With SevenNet-l3i5 (machine-learned potential), we obtain for trigonal BiInGa2O6 (P-3m1) an elastic constant C44 of 83.15 GPa, a Poisson's ratio (Hill average) of 0.340, a longitudinal speed of sound in a polycrystal of 5.657 km/s, a transverse speed of sound in a polycrystal of 2.789 km/s and an elastic Debye temperature of 397.5 K.
Calculations on rhombohedral YAlN2 (R3m) with PET-OMAD-S (machine-learned potential) yield an elastic constant C44 of 21.18 GPa and a Poisson's ratio (Hill average) of 0.360.
Calculations on hexagonal Ca3Li3SbPAs (P-6) with MACE-MPA-0 (machine-learned potential) yield an elastic constant C44 of 38.44 GPa.
Calculations on tetragonal CsMgBi (P4/nmm) with PBEsol+SOC yield an elastic constant C44 of 6.82 GPa, a Poisson's ratio (Hill average) of 0.235, a longitudinal speed of sound in a polycrystal of 2.339 km/s, a transverse speed of sound in a polycrystal of 1.377 km/s and an elastic Debye temperature of 135.7 K.
Calculations on half-Heusler MgCuBi with DFT (PBE) yield an elastic constant C44 of 35.54 GPa, a Poisson's ratio (Hill average) of 0.266, a longitudinal speed of sound in a polycrystal of 3.694 km/s, a transverse speed of sound in a polycrystal of 2.084 km/s and an elastic Debye temperature of 244.1 K.
Calculations on rhombohedral Ga4Se3S (R3m) with PET-OMat-S+D3(BJ) (machine-learned potential) yield an elastic constant C44 of 9.92 GPa.
Calculations on rhombohedral Cu2Zn3O5 (R3m) with SevenNet-l3i5 (machine-learned potential) yield an elastic constant C44 of 7.53 GPa, a Poisson's ratio (Hill average) of 0.441, a longitudinal speed of sound in a polycrystal of 5.169 km/s, a transverse speed of sound in a polycrystal of 1.675 km/s and an elastic Debye temperature of 247.0 K.
Calculations on trigonal GeTa4C4Sn (P3m1) with MACE-MPA-0 (machine-learned potential) yield an elastic constant C44 of 25.60 GPa, a Poisson's ratio (Hill average) of 0.409, a longitudinal speed of sound in a polycrystal of 3.956 km/s, a transverse speed of sound in a polycrystal of 1.551 km/s and an elastic Debye temperature of 209.3 K.
With DFT (PBE), we obtain for trigonal In3PAs2 (P3m1) (remark: doubtful) an elastic constant C44 of 22.78 GPa, a Poisson's ratio (Hill average) of 0.295, a Vickers hardness (empirical estimate) of 3.699 GPa, a longitudinal speed of sound in a polycrystal of 4.068 km/s, a transverse speed of sound in a polycrystal of 2.193 km/s and an elastic Debye temperature of 238.5 K.
As measured, Rh (Fm-3m) has a C44 of 184 GPa (single crystal), a plasma energy of 4.16 eV (from infrared Drude fit, optical), a Poisson's ratio of 0.26 (fcc, 293 K), a longitudinal speed of sound of 6194 m/s (fcc) and a transverse speed of sound of 3470 m/s. As measured, Rh (Fm-3m) has a product of resistivity and mean free path of 4.5 10⁻¹⁶ Ω m² (film, by Fuchs' model, Fuchs-Sondheimer fit of resistivity against thickness). With SCAN, we obtain for fcc Rh an elastic constant C44 of 183.8 GPa, a Drude plasma energy (mean over directions) of 10.43 eV, a resistivity times mean free path, ρλ (mean over directions) of 3.251 10⁻¹⁶ Ω m², a Poisson's ratio (Hill average) of 0.251, a longitudinal speed of sound in a polycrystal of 6.286 km/s and a transverse speed of sound in a polycrystal of 3.623 km/s.
Calculations on tetragonal Cs2AuInI6 (P4/mmm) with PET-OMAD-S (machine-learned potential) yield an elastic constant C44 of 8.96 GPa.
With PET-OMat-S (machine-learned potential), we obtain for GaB5P3As3 (P3m1) an elastic constant C44 of 74.48 GPa, a Poisson's ratio (Hill average) of 0.214, a Vickers hardness (empirical estimate) of 13.19 GPa, a longitudinal speed of sound in a polycrystal of 7.433 km/s, a transverse speed of sound in a polycrystal of 4.484 km/s and an elastic Debye temperature of 611.5 K.